* Si6CGe5 in P3m1, +1.5% biaxial strain in the (0001) plane: GFN1-xTB (tight binding) density of states within about 0.4 eV of the Fermi energy 0.097 states/eV per atom, strain energy 5.402 meV per atom, average in-plane stress (tensile positive) 2.698 GPa
* ordered GaTe0.75Se0.25 in P3m1: PBE+D3(BJ) E_form -0.36 eV atom⁻¹
* ordered Si0.5Ge0.5 in R-3m, [0001] axis strained uniaxially by +1%: Tersoff (force field) strain energy 1.079 meV per atom, σ_uniaxial (tensile > 0) 1.620 GPa
* In3Ga3As5Sb in Pm, applied [001]–[010] shear of +2.25%: HSE06 (remark: doubtful: the gap is so narrow that the bands may be crossed or inverted) calculated VBM–CBM gap 0.11 eV
* PtPb4 in Ccce, fixed PtSn4 cell: PBEsol avg. NN distance rNN 2.765 Å, average nearest-neighbor distance at the 4-coordinate Pb site 2.901 Å
* LaNdO3 in P3m1, (0001) plane strained biaxially by +1.6%: SevenNet-l3i5 (machine-learned potential) cell volume per atom 16.4 Å³ per atom
* ordered PdSe1.5S0.5 in P21, [010] axis strained uniaxially by +1%: rev-vdW-DF2 cell volume per atom 20.8 Å³ per atom
* calcite-type iron borate: PBE+U (remark: not the ground state) largest atomic spin magnetic moment 4.282 μB; vs measured: ordered moment = 4.7 μB (for Fe, 77 K)
* CoPdSi2 in P21, (100) plane strained biaxially by +1%: PBEsol density of states within about 0.2 eV of the Fermi energy 0.425 states/eV per atom, strain energy 1.789 meV per atom, average in-plane stress (tensile positive) 2.379 GPa
* AuInCr4Te8 in F-43m: HSEsol calculated VBM–CBM gap 0.00 eV
* ZnScAlO4 in Imma: LAK calculated VBM–CBM gap 4.25 eV
* ordered Sn0.25Ge0.25Si0.5O2 in C2/m: PBE E_form -1.91 eV atom⁻¹
* CuAu-ordered Ga2SbAs in P-4m2: SevenNet-l3i5 (machine-learned potential) K0 48 GPa
* ordered MoS0.8Se1.2 in P-3m1: LDA density of states within about 0.4 eV of the Fermi energy 0.430 states/eV per atom
* Ga4NP3 in P-4m2: r2SCAN lowest ω_opt(Γ) (< 0 if imaginary) 89.59 cm^-1
* Sr3Zr2HfO9 in P4/mmm: r2SCAN (remark: doubtful) direction-averaged hole mass mh (harmonic mean) 1.266 m_0
* Pb2ZrGeN4 in Cm, at 5 GPa: MACE-MPA-0 (machine-learned potential) cell volume per atom 15.9 Å³ per atom
* Cu2GeSe3 (copper germanium selenide) in Cm: SCAN (remark: doubtful: it includes the strain energy of another functional's geometry) relative energy E_rel (reference: Imm2 ordering) 61.43 meV per atom
* Ti3InN4 in Pm-3m: GFN1-xTB (tight binding) lowest ω_opt(Γ) (< 0 if imaginary) 63.63 cm^-1
* β-cobalt aluminide, fixed CoFe cell: MACE-MPA-0 (machine-learned potential) (remark: without LO-TO splitting) top zone-centre optical mode 283 cm^-1
* CoPtPdNi in Pmmm: PBEsol magnetic moment 0.88 μB per atom
* TiWRu2 in P4/mmm: r2SCAN+SOC (remark: doubtful: it includes the strain energy of another functional's geometry) E_form -0.29 eV atom⁻¹
* InGaAlP3 in Imm2, (001) plane strained biaxially by +3%: PET-OMAD-S (machine-learned potential) cell volume per atom 22.5 Å³ per atom
* Sc2AlP3 in Immm: PBE mass per unit volume 3.211 g/cm³, avg. NN distance rNN 2.577 Å, length of lattice vector a 3.695 Å, b-axis length 5.309 Å, cell length c 11.06 Å, average nearest-neighbor distance at the 6-coordinate P site 2.626 Å
* NaCdC12 in P6/mmm: PET-OMAD-S (machine-learned potential) (remark: without LO-TO splitting) top zone-centre optical mode 1467 cm^-1
* ZrZn2Al in P4/mmm: revPBE cell volume per atom 17.1 Å³ per atom
* HfPtS4 in P2/m: PBE calculated min. direct gap 0.924 eV
* NiSi (nickel monosilicide) in Pmmn, (010) plane strained biaxially by +1.2%: PBEsol (remark: without LO-TO splitting) top zone-centre optical mode 400 cm^-1; vs measured: NiSi (Pnma): highest zone-centre phonon = 398 cm⁻¹ (film, Raman scattering at room temperature)
* Ag4PdNiSn2 in P-4m2, +1.5% shear strain between [001] and [110]: MACE-MPA-0 (machine-learned potential) (remark: doubtful: it relaxed to a cell whose proportions differ from the given one's by over 8%) strain energy 0.351 meV per atom, shear stress τ 0.417 GPa
* BiRu2AsO6 in R3, -0.5% biaxial strain in the (0001) plane: PBEsol strain perpendicular to the (0001) plane 0.616 %
* Ta2O5 (tantalum pentoxide) in Cmmm: TPSS calculated min. direct gap 2.840 eV; vs measured: Ta2O5 (Amm2): band gap = 4.0 eV (powder, diffuse reflectance)
* ordered Ge0.75Si0.25 in P3m1: PBE lowest ω_opt(Γ) (< 0 if imaginary) 61.50 cm^-1